Calculated properties

DFT-PBEsol gives orthorhombic In5N2P3 [Imm2, no. 44] (-2.25% uniaxial strain along [100], other dimensions held) a strain-induced change in total energy of 4.980 meV/atom and a stress along the uniaxial loading direction (positive for tension) of -3.314 GPa.
DFT (LDA) predicts that tetragonal Zn2MgPSb [P4mm, no. 99] has a V/N of 21 Å3/atom.
DFT-PBEsol gives Mn6ZnGeC2 [P4/mmm] (+2.25% shear strain between [100] and [001]) a density of states within about 0.2 eV of the Fermi energy of 0.773 states/eV per atom, a spin polarization near EF of -42.37 %, a maximum local spin moment of 2.137 Bohr magnetons, a strain-induced change in total energy of 1.096 meV/atom and a τ of 1.508 GPa.
DFT-PBEsol predicts that orthorhombic In4O4SSe [Pmmm, no. 47] (remark: doubtful) has a density of states within about 0.2 eV of the Fermi energy of 0.025 states/eV per atom.
PBE+D3(BJ) gives orthorhombic CuAuO4 [Amm2, no. 38] (at 1 GPa) a V/N of 11 Å3/atom.
DFT-PBE predicts that tetragonal Al2AsP [P-4m2, no. 115] has a V/N of 22 Å3/atom.
PET-MAD-S 1.6 (machine-learned potential) predicts that ScIrAs [P-62m] (remark: without LO-TO splitting) has a highest Γ-point phonon frequency of 269 1/cm.
DFT-r2SCAN predicts that orthorhombic Ni8CoFe3 [Pmmm, no. 47] has a density of states within about 0.4 eV of the Fermi energy of 0.522 states/eV per atom, a spin polarization near EF of -46.39 % and a maximum local spin moment of 3.180 Bohr magnetons.
PET-MAD-S 1.6 (machine-learned potential) predicts that WMoS6 [P4mm] (remark: doubtful: it relaxed to a cell whose proportions differ from the given one's by over 8%; without LO-TO splitting) has a highest Γ-point phonon frequency of 531 1/cm.
PBE0@PBE gives monoclinic AlGa3In4N8 [Pm, no. 6] (+3% shear strain between [001] and [010]) a theoretical energy band gap of 2.0 eV.
DFT-PBE gives SrAl2HfO6 [P4/mmm] a θD from elastic constants of 669.2 K.
DFT-PBEsol gives monoclinic In2GeSiO7 [Cm, no. 8] a θD from elastic constants of 443.7 K.
SevenNet-l3i5 (machine-learned potential) predicts that monoclinic Nb2Zr4CN5 [Pm, no. 6] (-2% biaxial strain in the (100) plane) has a V/N of 12 Å3/atom.
PBE+D3(BJ) predicts that trigonal Hf3S4Se2 [P-3m1, no. 164] (+0.75% shear strain between [0001] and [1-100]) (remark: doubtful: the gap is so narrow that the bands may be crossed or inverted) has a theoretical minimum direct band gap of 0.911 eV.
MACE-MPA-0 (machine-learned potential) predicts that orthorhombic AlGaPSb [Pmm2, no. 25] (on the lattice of GaAlAsSb) has a polycrystalline shear modulus in the Voigt-Reuss-Hill approximation of 30.79 GPa and a VRH Young's modulus of 75.48 GPa.
DFT (LDA) predicts that MgZrO3 [R3c] has a theoretical minimum direct band gap of 4.592 eV.
DFT-PBEsol predicts that KNi2Se2 [I4/mmm] (+2% biaxial strain in the (001) plane) has a strain perpendicular to the (001) plane of -2.805 %.
DFT-PBE gives zinc-blende GaP [F-43m] a polycrystalline shear modulus in the Voigt-Reuss-Hill approximation of 51.19 GPa, a VRH Young's modulus of 125.6 GPa, a second-order elastic constant C11 of 125.0 GPa, a second-order elastic constant C12 of 52.33 GPa and a second-order elastic constant C44 of 64.41 GPa. Measurements on it find a shear modulus of 55.3 GPa (isotropic average of measured elastic constants), a Young's modulus of 140 GPa, a C11 of 140.5 GPa (quoted from Yogurtcu et al. 1981), a C12 of 62.03 GPa (zinc blende, 300 K) and a C44 of 70.3 GPa (298 K).
MACE-MPA-0 (machine-learned potential) gives rhombohedral TiMg2GeO6 [R3, no. 146] (-1.6% biaxial strain in the (0001) plane) a strain-induced change in total energy of 6.627 meV/atom and a half-trace of the in-plane stress tensor (compression negative) of -6.502 GPa.
PBE+D3(BJ) gives alpha-TiNBr [Pmmn, no. 59] (+1.5% biaxial strain in the (001) plane) a V/N of 18 Å3/atom. Experimentally, unstrained TiNBr (Pmmn) has a volume of 18.26 Å³/atom (diffraction).
PET-MAD-S 1.6 (machine-learned potential) predicts that hexagonal diamond Sn [P6_3/mmc, no. 194] has a bulk modulus B0 of 39 GPa. Measurements on Sn (I41/amd) find a bulk modulus of 58.2 GPa (cast).
DFT-PBEsol predicts that rhombohedral Cd2SSe [R-3m, no. 166] (remark: without LO-TO splitting) has a highest Γ-point phonon frequency of 218 1/cm.
DFT-PBEsol gives trigonal MoWN2 [P-3m1, no. 164] a density of states within about 0.2 eV of the Fermi energy of 0.436 states/eV per atom and a Fermi-surface average of vF of 7.391 10⁵ m/s.
DFT-r2SCAN gives antiperovskite SnCa3O a density of 3.764 g/cc, an average distance from each atom to its closest neighbor of 2.613 Å, a lattice parameter a of 4.827 Å and an average of the 12 shortest interatomic distances from the Sn site of 3.413 Å. Experimentally, SnCa3O (Pm-3m) has a = 4.83 Å (cubic antiperovskite).
DFT-r2SCAN gives tetragonal SrN2 [I4/mmm, no. 139] (remark: without LO-TO splitting) a highest Γ-point phonon frequency of 1583 1/cm.
DFT-r2SCAN predicts that monoclinic PdPtGeSi [P2_1/m, no. 11] (+1% biaxial strain in the (100) plane) has a density of states within about 0.2 eV of the Fermi energy of 0.270 states/eV per atom, a strain-induced change in total energy of 2.261 meV/atom and a half-trace of the in-plane stress tensor (compression negative) of 2.349 GPa.
optB88-vdW predicts that monoclinic InScSi2O7 [C2, no. 5] (at 6 GPa) has a conduction-band effective mass of 0.54 m_0.
DFT-PBE gives orthorhombic Sn2SrBa3O8 [Amm2, no. 38] a conduction-band effective mass of 0.38 m_0.
vdW-DF-cx predicts that rhombohedral CrPC [R-3m, no. 166] (at 3 GPa) has a density of states within about 0.2 eV of the Fermi energy of 0.681 states/eV per atom.
r2SCAN+rVV10 predicts that orthorhombic FeCo [Cmmm, no. 65] (remark: doubtful: it includes the strain energy of another functional's geometry) has a formation enthalpy of -0.1 eV per atom.
DFT-HSE06 gives orthorhombic AlInAsSb [Pmm2, no. 25] a theoretical minimum direct band gap of 0.695 eV.
PW91 gives cubic SnTiPb2O6 [Fm-3m, no. 225] (+3% uniaxial strain along [001]) a theoretical energy band gap of 2.3 eV.